Calculated properties

When Zn2PdNi in P4/mmm is calculated with PET-OMat-S (machine-learned potential), the cell volume per atom is 13.3 Å^3/atom.
When BeCd2Hg2Te5 in P1 is calculated with DFT-r2SCAN, the cell volume per atom is 32.3 Å^3/atom.
When Au2AgAl in P4/mmm is calculated with DFT-PBEsol (remark: without LO-TO splitting), the highest-frequency Γ mode without LO–TO splitting is 254 cm-1.
We ran DFT-PBEsol on HfZrVN3 in P-6m2 and found that its lowest optical-branch frequency at the BZ center (negative for an imaginary mode) is 62.79 cm-1, its phonon-limited in-plane resistivity ρ_ab at 300 K is 85.15 μΩ·cm, its c-axis electron-phonon resistivity at 300 K is 67.87 μΩ·cm, its electron-phonon coupling parameter is 0.755 and its electron MFP at 300 K is 1.909 nm.
We ran PBEsol on HSE06 bands+SOC on half-Heusler ZrPdGe and found that its electron mobility averaged over all directions at 300 K is 159.6 cm² V⁻¹ s⁻¹ and its directionally averaged hole mobility at 300 K is 150.5 cm² V⁻¹ s⁻¹.
When Ca2RhLiN in P4/mmm is calculated with DFT-r2SCAN, the theoretical density is 3.492 g/cc, the mean nearest-neighbour (NN) spacing is 2.406 angstrom, the unit-cell edge length a is 5.025 angstrom, the length of lattice vector c is 3.842 angstrom and the average distance from the Li site to its 22 nearest neighbors is 3.614 angstrom.
We ran DFT-r2SCAN on SrCaNCl in R3m (remark: without LO-TO splitting) and found that its highest-frequency Γ mode without LO–TO splitting is 418 cm-1.
We ran DFT-PBEsol on Cu2AuBiSe4 in I-42m (remark: doubtful: the cell and its end members may not have kept one structure) and found that its energy of mixing ΔE_mix (reference states: Cu3BiSe4 and Au3BiSe4, both in space group I-42m) is 6.943 meV atom⁻¹.
When W3Ta8Mo in Immm (at p = 8 GPa) is calculated with PET-OMAD-S (machine-learned potential), the cell volume per atom is 16.3 Å^3/atom.
When Mo3Pt in P2/m is calculated with EAM (force field) (remark: doubtful: it relaxed to a cell whose proportions differ from the given one's by over 8%), the cell volume per atom is 15.7 Å^3/atom. When Mo3Pt (Pm-3n) is measured, the volume is 15.50 Å³/atom (diffraction).
When In6NP5 in Pmm2 is calculated with PET-OMat-S (machine-learned potential), the elastic Debye temperature θ_D is 295.9 K.
We ran DFT-HSE06 on RbMoSO6 in P312 and found that its calculated E_g is 1.80 eV.
When SrCaSn2S4 in P2/m is calculated with PET-OMat-S (machine-learned potential), the bulk modulus is 51 GPa.
We ran DFT-PBEsol on MgMnSe2 in Cm (remark: not the ground state) and found that its cell volume per atom is 25.3 Å^3/atom.
We ran DFT-PBEsol on Al4SiGe3P4 in Cm (under biaxial strain of +2% in the (001) plane) and found that its cell volume per atom is 21.7 Å^3/atom.
When HfMoB2 in Amm2 is calculated with PET-OMAD-S (machine-learned potential), the ΔE_f is -0.76 eV/atom.
We ran DFT-r2SCAN on TiN (titanium mononitride) (under biaxial strain of +1.5% in the (001) plane) and found that its calculated E_g is 0.00 eV. Experiment gives unstrained TiN (rock-salt (B1), Fm-3m) a band gap of 0 eV (a metal, no gap).
We ran SevenNet-l3i5 (machine-learned potential) on Ba2Sc2O5 in C2/m and found that its lowest optical-branch frequency at the BZ center (negative for an imaginary mode) is 78.56 cm-1.
When HfPtS2Se2 in Cm is calculated with rev-vdW-DF2, the average distance from the Hf site to its 6 nearest neighbors is 2.611 angstrom.
We ran CAM-B3LYP on Mg2Zn3STe4 in R3m and found that its calculated minimum vertical band gap is 4.596 eV.
When Cu2HgBr2I2 in P1 is calculated with GFN1-xTB (tight binding), the isotropic shear modulus μ (Hill approximation) is 9.70 GPa, the Young's modulus (Voigt–Reuss–Hill average) is 25.06 GPa, the VRH Poisson's ratio is 0.291, the longitudinal sound speed in the polycrystalline material is 2.429 km/s and the polycrystalline transverse sound velocity is 1.318 km/s.
We ran DFT-r2SCAN on La2YCd in P4/mmm and found that its ΔE_f is -0.13 eV/atom.
When CdBiO2I in I4mm is calculated with SOGGA11 (remark: without LO-TO splitting), the highest-frequency Γ mode without LO–TO splitting is 440 cm-1.
We ran DFT-r2SCAN on Cs2AgYCl6 in Fm-3m (lattice fixed to that of Cs2AgSbCl6) and found that its mean nearest-neighbour (NN) spacing is 2.866 angstrom and its average distance from the Y site to its 6 nearest neighbors is 2.625 angstrom.